Calculated properties

crystal, symmetry, experiment, functional, formation enthalpy [eV per atom]
Ba3SrZn2W2O12, R3m, -, r2SCAN, -2.70
BaTa2O3(AsO4)2, R-3m, -, r2SCAN, -2.44
Cd2Mn3O8, C2/m, -, r2SCAN+U, -1.76
Ruddlesden–Popper K2La2Ti3O10, -, -, r2SCAN, -3.32
Na6LiCd, C2/m, -, r2SCAN, -0.01
NaCaSiO3(OH), P2_1, -, r2SCAN, -2.63
ZnNiSnF6 (zinc nickel tin fluoride), P312, -, r2SCAN+U, -2.40
KNaThF6, P-3, -, r2SCAN, -3.87
SbP2O6F, C2/c, -, r2SCAN, -2.13
AgPdTeO6, P-31c, -, r2SCAN, -0.64
EuCuSb, P63/mmc, -, r2SCAN, -0.84
CaNiF5 (calcium nickel fluoride), C2/c, -, r2SCAN+U, -2.89
KLiTiF6 (potassium lithium titanium fluoride), P312, -, r2SCAN, -3.51
serrabrancaite (MnPO4·H2O), -, -, r2SCAN+U, -1.96
CuMgCr4Se8 (copper magnesium chromium selenide), F-43m, -, r2SCAN, -0.85
Ca2MgCrN4, Pmn21, -, r2SCAN, -0.97
InS (indium monosulfide), R-3m, InS (Pnnm): formation enthalpy -138.1 kJ/mol (298.15 K), r2SCAN+rVV10, -0.69
HoAlO3 (holmium aluminate), Pnma, -, r2SCAN, -3.68
ZrCuSiAs-type LaZnAsO, P4/nmm, -, r2SCAN, -2.09
BaGa2Se4, Cccm, -, r2SCAN+rVV10, -1.27
Ba3HfZr2O9 (barium hafnium zirconium oxide), P-3m1, -, r2SCAN, -3.62
LiAlSi2O6, C2/c, "formation enthalpy -730.1 kcal/mol (α spodumene, 298 K)", r2SCAN, -3.03
NbO2 (niobium dioxide), P2_1/c, "NbO2 (I41/a): formation enthalpy -796 kJ/mol (298 K, thermochemical tables)", r2SCAN, -2.74
Bi2OSe2, P4/nmm, -, r2SCAN+rVV10, -0.74
La6FeGe2S14, P3, -, r2SCAN, -1.85
ScInS3 (scandium indium sulfide), Cmc2_1, -, r2SCAN+rVV10, -1.44
Ba2ZnAsN, P21/m, -, r2SCAN+rVV10, -0.97
Na2Si2S5, Cmcm, -, r2SCAN, -1.07
LaBiO3 (lanthanum bismuth oxide), R-3, -, r2SCAN, -2.45
La6MnGe2S14, P3, -, r2SCAN, -1.91
MoTe2, P-6m2, "MoTe2 (P21/m): formation enthalpy -84 kJ/mol (powder, 298.15 K, quoted from O'Hare and Hope)", r2SCAN+rVV10, -0.27
C6H10N4O8S2Zn, P-1, -, r2SCAN+rVV10, -0.62